First-principles data

PtSiGe (Pmn2_1) was studied in LDA, where its cell volume per atom equals 16.3 A^3/atom.

MgLaNi2Bi2 (P-3m1) was studied in TM, where its cell volume per atom equals 21.0 A^3/atom.

YCo3NiSn (P2/m) was studied in PET-OMat-S (machine-learned potential), where its cell volume per atom equals 15.4 A^3/atom.

Within PBEsol, V2Pt3Zn (P4/mmm) is found to have a cell volume per atom of 13.9 A^3/atom.

Within PBEsol, SrMoF6 (P312) is found to have a cell volume per atom of 16.9 A^3/atom.

Within r2SCAN, TlBiTe2 (R3m) is found to have a cell volume per atom of 36.2 A^3/atom.

Rb2VI3F (Immm) was studied in PBEsol, where its cell volume per atom equals 32.3 A^3/atom.

Within PBEsol, Zn2PCl2 (C2/m) is found to have a cell volume per atom of 20.3 A^3/atom.

Within MS-B86bl, CsMgCuSe2 (Cmme) is found to have a cell volume per atom of 30.9 A^3/atom.

Hf3GeO8 (Immm) was studied in PET-OMat-S+D3(BJ) (machine-learned potential), where its cell volume per atom equals 11.8 A^3/atom.

Measurements on unstrained CaAg2 (Imma) find a volume of 23.05 Å³/atom (diffraction). CaAg2 (Imma) ((010)-plane biaxial strain: -1.5%) was studied in LDA, where its cell volume per atom equals 21.1 A^3/atom.

Cd3SeTe2 (P63mc) was studied in r2SCAN, where its cell volume per atom equals 33.1 A^3/atom.